Computed values

* monoclinic CuSn$_{2}$GaO$_{4}$ [C2/m, No. 12]: DFT (r2SCAN) m$_{e}$* 0.84 m_e
* tetragonal LaAu$_{4}$ [I4/mmm, No. 139]: HSE12 computed E$_{g}$ 0.00 eV
* Ga2TaSbO8 [Cmmm]: hybrid DFT (HSE06) computed E$_{g}$ 3.49 eV
* hexagonal InGaBP$_{3}$ [P6$_{3}$mc, No. 186], -1% (0001) biaxial strain: DFT (PBEsol) total energy per atom referenced to zero strain 2.051 meV atom⁻¹, mean in-plane stress (negative in compression) -1.690 GPa
* orthorhombic ordered Cs$_{0.75}$K$_{0.25}$I [Cmmm, No. 65]: PET-MAD-S 1.6 (machine-learned potential) E$_{form}$ -1.88 eV/atom
* Ba3SrO8 [Immm]: DFT (PBEsol) E$_{form}$ -1.97 eV/atom
* Li2SnGeSe3S [Cm], +1.6% biaxial strain in the (100) plane, other dimensions held: DFT (PBEsol) computed smallest direct gap 1.527 eV
* rhombohedral Zr$_{2}$PdAl$_{3}$ [R$\bar{3}$m, No. 166]: hybrid DFT (HSE06) average volume per atom 17.3 A^3/atom
* trigonal ZrSSe [P3m1, No. 156], +1% (0001) biaxial strain: HSE06+D3(BJ) computed E$_{g}$ 1.43 eV [measured: ZrSSe (P-3m1): band gap 1.46 eV (single crystal, n-type, approximate)]
* CaCd2In [Fm-3m]: r2SCAN-L average volume per atom 24.5 A^3/atom
* trigonal GaB$_{3}$As$_{3}$Sb [P3m1, No. 156]: PET-OMAD-S (machine-learned potential) (remark: without LO-TO splitting) maximum zone-center phonon frequency (no LO-TO splitting) 643 cm^-1
* monoclinic Sn$_{5}$Si$_{7}$ [Cm, No. 8]: DFT (r2SCAN) electronic density of states near the Fermi level (within about 0.4 eV) 0.090 states/eV per atom
* trigonal TaV$_{2}$SiC$_{4}$ [P3m1, No. 156], +1% (10$\bar{1}$0) biaxial strain: r2SCAN+SOC average volume per atom 11.9 A^3/atom
* monoclinic Ca$_{3}$Sn$_{2}$PbSe$_{6}$ [C2/m, No. 12]: PET-MAD-S 1.6 (machine-learned potential) highest phonon frequency at q = 0 for the cell used in the calculation 178.5 cm^-1, energy of mixing ΔE$_{mix}$ (reference states: CaPbSe$_{2}$ and CaSnSe$_{2}$, both in space group P4/mmm) 1.543 meV atom⁻¹
* trigonal Au$_{2}$SnSTe$_{2}$ [P3m1, No. 156]: DFT (PBEsol) lowest q = 0 optical phonon frequency ν$_{opt}$ (minus sign if imaginary) -75.95 cm^-1
* tetragonal SrPb$_{2}$SnO [P4/mmm, No. 123]: vdW-DF-cx average volume per atom 25.0 A^3/atom
* rhombohedral SrZn$_{2}$Ga [R$\bar{3}$m, No. 166]: hybrid DFT (HSE06) E$_{form}$ -0.23 eV/atom
* Hf3ZrZn2In2 [I4mm]: DFT (r2SCAN) density 10.43 g/cc, nearest-neighbor distance averaged over all atoms 2.919 Å, length of lattice vector a 4.321 Å, c-axis lattice parameter 16.84 Å, mean interatomic distance between zirconium and its 12 nearest neighbouring atoms 3.037 Å, mean interatomic distance between hafnium and its 12 nearest neighbouring atoms 3.030 Å
* monoclinic BaBiO3 [C2/m], +1% biaxial strain in the (001) plane: DFT (r2SCAN) (remark: without LO-TO splitting) maximum zone-center phonon frequency (no LO-TO splitting) 505 cm^-1 [measured: unstrained BaBiO3 (breathing-distorted perovskite, C2/m): highest zone-centre phonon 565 cm⁻¹ (Raman scattering)]
* Mg5AsP7 [Cm]: DFT (PBEsol) K$_{0}$ 66 GPa
* orthorhombic Ti$_{4}$ZnPd [Cmmm, No. 65]: HISS K$_{0}$ 145 GPa
* cubic Y$_{6}$InBiO$_{2}$ [Fm$\bar{3}$m, No. 225], [110] axis strained uniaxially by +0.5%: DFT (r2SCAN) density 6.723 g/cc, nearest-neighbor distance averaged over all atoms 2.590 Å, minimum distance from In to its nearest neighbors 3.381 Å, maximum first-shell In–neighbour separation r$_{max}$ 3.402 Å, average transverse strain -0.174 %
* rhombohedral Zr$_{2}$RuAl$_{3}$ [R$\bar{3}$m, No. 166]: DFT (PBEsol) (remark: without LO-TO splitting) maximum zone-center phonon frequency (no LO-TO splitting) 465 cm^-1
* trigonal ordered SnS$_{0.5}$SeTe$_{0.5}$ [P3m1, No. 156]: rVV10 K$_{0}$ 32 GPa
* rhombohedral BaMgCu$_{2}$ [R$\bar{3}$m, No. 166]: DFT (PBEsol) (remark: without LO-TO splitting) maximum zone-center phonon frequency (no LO-TO splitting) 288 cm^-1
* Zr4SnC2Sb [P-6m2]: MACE-MPA-0 (machine-learned potential) elastic constant C$_{44}$ 91.99 GPa, ν$_{VRH}$ 0.278, polycrystalline P-wave velocity 6.005 km/s, polycrystalline shear wave velocity 3.332 km/s, θ$_{D}$^el 422.7 K
* rhombohedral TeSe$_{2}$ [R$\bar{3}$m, No. 166]: MS-PBEl (remark: doubtful: it includes the strain energy of another functional's geometry) relative energy E$_{rel}$ (reference: C2 structure) 0.690 meV atom⁻¹
* SiAsS [P-1], +2.4% uniaxial strain along [100]: HSE06+D3 average volume per atom 24.2 A^3/atom
* orthorhombic ZrTa$_{2}$C [Cmmm, No. 65]: PET-OMat-S (machine-learned potential) E$_{form}$ -0.46 eV/atom
* triclinic In$_{2}$SnTe$_{4}$S [P1, No. 1]: B1WC computed E$_{g}$ 1.04 eV
* monoclinic ordered VI$_{1.25}$Br$_{0.75}$ [Cm, No. 8]: DFT (LDA) (remark: not the ground state) net magnetic moment μ 1.00 Bohr magnetons per atom
* orthorhombic strontium hafnium oxide (SrHfO$_{3}$) [Cmcm, No. 63], +1.5% (010) biaxial strain: DD-r2SCANH computed smallest direct gap 6.609 eV [measured: SrHfO3 (Pnma): band gap 6.1 eV (film, spectroscopic ellipsometry)]